| Crystal | Symmetry | System | Theory | Remark | Result | measured |
|---|---|---|---|---|---|---|
| AgAuPdSn | Pm | - | WC | - | density of electronic states g(E) within roughly 0.2 eV on either side of the Fermi level 0.386 states/eV per atom | - |
| D022 titanium trialuminide | - | - | rSCAN | - | density of electronic states g(E) within roughly 0.2 eV on either side of the Fermi level 0.386 states/eV per atom; mean magnitude of the group velocity on the Fermi surface 5.159 10⁵ m/s | - |
| Pb₂ZrRuO₆ | Fm3̄m | - | DFT-PBEsol | - | density of electronic states g(E) within roughly 0.2 eV on either side of the Fermi level 0.304 states/eV per atom; degree of spin polarisation around E_F -73.41 %; largest on-site spin moment 1.361 μ_B | - |
| TaAsCl | - | 2D slab, uniaxially strained by +3.2% along a shortest lattice vector | DFT-r2SCAN | doubtful: the cells may differ in a second way, such as a distortion that only some of them made, so their differences needn't come from the stated change | density of electronic states g(E) within roughly 0.2 eV on either side of the Fermi level 0.385 states/eV per atom; total energy per atom referenced to zero strain -13.61 meV/atom; in-plane uniaxial stress (+ tensile, − compressive) -2.191 N/m | - |
| MnCo₆Pt | P4/mmm | - | DFT-r2SCAN | - | density of electronic states g(E) within roughly 0.2 eV on either side of the Fermi level 0.820 states/eV per atom; degree of spin polarisation around E_F -63.06 %; largest on-site spin moment 3.257 μ_B | - |
| TiCoGe | P6̄2m | - | DFT (LDA) | - | density of electronic states g(E) within roughly 0.2 eV on either side of the Fermi level 0.830 states/eV per atom; largest on-site spin moment 0.000 μ_B | - |
| AgZnN | P63/mmc | - | DFT-r2SCAN | - | density of electronic states g(E) within roughly 0.2 eV on either side of the Fermi level 0.098 states/eV per atom | - |
| double perovskite barium iron molybdenum oxide | Fm3̄m | +0.75% axial strain in the [111] direction | DFT-PBEsol | - | density of electronic states g(E) within roughly 0.2 eV on either side of the Fermi level 0.193 states/eV per atom; degree of spin polarisation around E_F -100 %; largest on-site spin moment 3.693 μ_B; total energy per atom referenced to zero strain 0.468 meV/atom; uniaxial stress σ (positive in tension) 1.723 GPa | unstrained Ba2FeMoO6 (Fm-3m): ordered moment 4.1 μB (for Fe, 10 K, neutron powder diffraction) |
| Sc₃CoBC₃ | Cm | -1.5% axial strain in the [100] direction | DFT-PBE | - | density of electronic states g(E) within roughly 0.2 eV on either side of the Fermi level 0.507 states/eV per atom; total energy per atom referenced to zero strain 2.374 meV/atom; uniaxial stress σ (positive in tension) -3.904 GPa | - |
| NbZrSnS₆ | P3m1 | - | DFT-PBEsol | - | density of electronic states g(E) within roughly 0.2 eV on either side of the Fermi level 0.250 states/eV per atom | - |
| BaNi₂As₂ | C2/m | under biaxial strain of -0.8% in the (001) plane | DFT-PBEsol | - | density of electronic states g(E) within roughly 0.2 eV on either side of the Fermi level 0.693 states/eV per atom; total energy per atom referenced to zero strain 1.139 meV/atom; mean in-plane normal stress in the tension-positive convention -1.142 GPa | - |
| C15 ScIr₂ | Fd3̄m | under biaxial strain of +0.8% in the (110) plane | PW91 | - | density of electronic states g(E) within roughly 0.2 eV on either side of the Fermi level 0.668 states/eV per atom | - |
| NiAs-type nickel monotelluride | P6₃/mmc | - | DFT (LDA) | - | density of electronic states g(E) within roughly 0.2 eV on either side of the Fermi level 0.609 states/eV per atom; mean magnitude of the group velocity on the Fermi surface 4.790 10⁵ m/s | - |
| MoVS3Se | P3m1 | -3.6% biaxial strain in the (0001) plane | DFT (LDA) | - | density of electronic states g(E) within roughly 0.2 eV on either side of the Fermi level 0.514 states/eV per atom; largest on-site spin moment 0.000 μ_B | - |
| RhCo₃ | Cmmm | - | revPBE | - | density of electronic states g(E) within roughly 0.2 eV on either side of the Fermi level 1.285 states/eV per atom; degree of spin polarisation around E_F -60.99 %; largest on-site spin moment 1.842 μ_B | - |
| B33 CuZr | - | - | DFT-PBE | - | density of electronic states g(E) within roughly 0.2 eV on either side of the Fermi level 1.010 states/eV per atom; mean magnitude of the group velocity on the Fermi surface 2.271 10⁵ m/s; ΔE relative to the CsCl-type structure -20.25 meV/atom | - |
| HfTaNb₂Si₄ | Pmmm | P = 20 GPa | revPBE | - | density of electronic states g(E) within roughly 0.2 eV on either side of the Fermi level 0.430 states/eV per atom | - |
| SbAlNAs | P3m1 | on the lattice of GaAlNAs | SCAN | - | density of electronic states g(E) within roughly 0.2 eV on either side of the Fermi level 0.146 states/eV per atom | - |
| CoNi₂Cu₂ | R3m | under biaxial strain of +1.5% in the (0001) plane, other dimensions fixed | DFT-r2SCAN | - | density of electronic states g(E) within roughly 0.2 eV on either side of the Fermi level 0.815 states/eV per atom; degree of spin polarisation around E_F -60.29 %; largest on-site spin moment 2.012 μ_B; total energy per atom referenced to zero strain 7.169 meV/atom; mean in-plane normal stress in the tension-positive convention 6.691 GPa | - |
| Ag₃BO₃ (silver(I) orthoborate) | R32 | +1.2% axial strain in the [0001] direction | DFT-r2SCAN | doubtful: the average over energy may be far from the value at the Fermi level itself, and can even change the other way | density of electronic states g(E) within roughly 0.2 eV on either side of the Fermi level 0.211 states/eV per atom | - |
| WAl | Cmmm | - | MS2 | - | density of electronic states g(E) within roughly 0.2 eV on either side of the Fermi level 0.446 states/eV per atom; mean magnitude of the group velocity on the Fermi surface 6.994 10⁵ m/s | - |
| OsFeSb₃As | Pm | +3% axial strain in the [010] direction | DFT-PBE | - | density of electronic states g(E) within roughly 0.2 eV on either side of the Fermi level 0.363 states/eV per atom; uniaxial stress σ (positive in tension) 4.061 GPa | - |
| L12 Ni₃Pd | Pm3̄m | ferromagnetically ordered | DFT-PBEsol | - | density of electronic states g(E) within roughly 0.2 eV on either side of the Fermi level 1.613 states/eV per atom; degree of spin polarisation around E_F -80.34 %; largest on-site spin moment 0.765 μ_B | - |
| NbNiAl₂ | I4̄m2 | under biaxial strain of +3% in the (001) plane | DFT (LDA) | - | density of electronic states g(E) within roughly 0.2 eV on either side of the Fermi level 0.822 states/eV per atom; total energy per atom referenced to zero strain 15.78 meV/atom; mean in-plane normal stress in the tension-positive convention 5.777 GPa | - |
| Co₂PtNi₂ | R3̄m | under biaxial strain of +0.8% in the (0001) plane | DFT-PBEsol | - | density of electronic states g(E) within roughly 0.2 eV on either side of the Fermi level 1.256 states/eV per atom; degree of spin polarisation around E_F -74.17 %; largest on-site spin moment 1.782 μ_B; mean in-plane normal stress in the tension-positive convention 4.001 GPa | - |
| zinc-blende tantalum(III) nitride | - | - | DFT-PBE | - | density of electronic states g(E) within roughly 0.2 eV on either side of the Fermi level 0.625 states/eV per atom; mean magnitude of the group velocity on the Fermi surface 3.881 10⁵ m/s | - |
| hcp Ru | P63/mmc | +2% biaxial strain in the (0001) plane, other dimensions held | DFT-r2SCAN | - | density of electronic states g(E) within roughly 0.2 eV on either side of the Fermi level 0.816 states/eV per atom; mean magnitude of the group velocity on the Fermi surface 6.472 10⁵ m/s | - |
| Fe₂CoNi | P4/mmm | under biaxial strain of -0.5% in the (100) plane | TPSS | - | density of electronic states g(E) within roughly 0.2 eV on either side of the Fermi level 1.128 states/eV per atom; mean magnitude of the group velocity on the Fermi surface 2.485 10⁵ m/s; degree of spin polarisation around E_F -75.24 %; largest on-site spin moment 2.704 μ_B | - |
| Sb₃AlN₃As | P3m1 | - | DFT-r2SCAN | doubtful | density of electronic states g(E) within roughly 0.2 eV on either side of the Fermi level 0.290 states/eV per atom | - |
| C49 titanium disilicide | - | -2% axial strain in the [010] direction | DFT (LDA) | - | density of electronic states g(E) within roughly 0.2 eV on either side of the Fermi level 0.267 states/eV per atom | - |
| IrPdSi₂ | Pmm2 | - | DFT-PBEsol | - | density of electronic states g(E) within roughly 0.2 eV on either side of the Fermi level 0.289 states/eV per atom; mean magnitude of the group velocity on the Fermi surface 5.624 10⁵ m/s; shear modulus (VRH average) 85.51 GPa; isotropic Young's modulus in the Voigt–Reuss–Hill (VRH) scheme 226.5 GPa; Hill-averaged Poisson ratio 0.324; longitudinal sound velocity v_l (polycrystalline) 5.519 km s⁻¹ | - |
| Pb₂Pd₃Al | R3̄m | - | AM05 | - | density of electronic states g(E) within roughly 0.2 eV on either side of the Fermi level 0.521 states/eV per atom | - |